Calculated properties

[PBEsol+D3(BJ)] zinc-blende GaSb (F-43m), (110) surface, 13.0 Å film (remark: doubtful: it includes the strain energy of another functional's geometry): surface energy γ = 0.83 J/m2
[DFT (PBEsol)] (10-10) NiAl surface (R-3m, no. 166), thickness t = 4.7 Å: workfunction = 4.41 eV [expt.: NiAl (Pm-3m): work function = 4.8 eV (single crystal, (110) face)]
[optB88-vdW] ε-InSe: formation enthalpy = -0.52 eV atom⁻¹ [expt.: InSe (phase not stated): formation enthalpy = -28 kcal/mol (298 K)]
[DFT (PBEsol)] MnSe (P-3m1), neutral O interstitial, 36-atom cell, Se-rich: ΔE_f = -0.46 eV
[DFT (r2SCAN)] (11-20) CuPt-ordered AlGaAs2 surface (R3m, no. 160), thickness t = 6.0 Å: conduction band minimum below the vacuum level = 4.93 eV
[PET-OMat-S (machine-learned potential)] Sc4InN5 (C2/m, no. 12), neutral scandium vacancy (V_Sc) (site 2 of 2), 30-atom supercell, referenced to the pure elements: ΔE_f = 8.92 eV
[DFT (PBE)] (11-20) CdBeSeTe surface (P3m1, no. 156), thickness t = 8.3 Å: conduction band minimum below the vacuum level = 3.80 eV
[PBE+D3(BJ)] Cd3ZnS4 (P-43m), neutral Cd vacancy, 32-atom cell (remark: doubtful: the moment doesn't fit the electron count, so bands are partly filled on this k-mesh): net magnetic moment of the simulation cell (spin only) = 0.880 μB, largest atomic spin magnetic moment = 0.162 μB
[DFT (PBEsol)] HfGeO4 (Fmmm, no. 69) (remark: doubtful): hole eff. mass (directional harmonic avg.) = 2.165 m0
[DFT (PBEsol)] CsTlP2S6 (Imm2), (100) surface, 7.1 Å film: ionization potential (IP) = 5.65 eV
[DFT (PBE)] corundum-type In2O3 (R-3c), (10-11) surface, 6.9 Å film: surface energy γ = 0.81 J/m2
[SevenNet-0 (machine-learned potential)] Cd2AlGa3S8 (C2, no. 5): shear sound speed (polycrystalline) = 2.300 km/s, Debye characteristic temperature from elastic data = 265.7 K
[HSE06@PBE] Ga6Se5S, two-dimensional (2D) nanosheet (remark: doubtful): ionization potential (IP) = 6.02 eV
[revPBE] MnCoPdNi (Pmm2, no. 25): density of states within about 0.2 eV of the Fermi energy = 0.709 states/eV per atom, average Fermi velocity = 3.149 10⁵ m/s, spin polarization near E_F = -49.81 %, largest atomic spin magnetic moment = 3.530 μB
[r²SCAN+SOC] Ta4NbN5 (P-6m2), Zr substituting for Nb, 1 in 4: substitutional energy = -0.20 eV
[r²SCAN+D3(BJ)] PdPtSTe (R3m), sheet, 1 layer (remark: doubtful): workfunction = 5.77 eV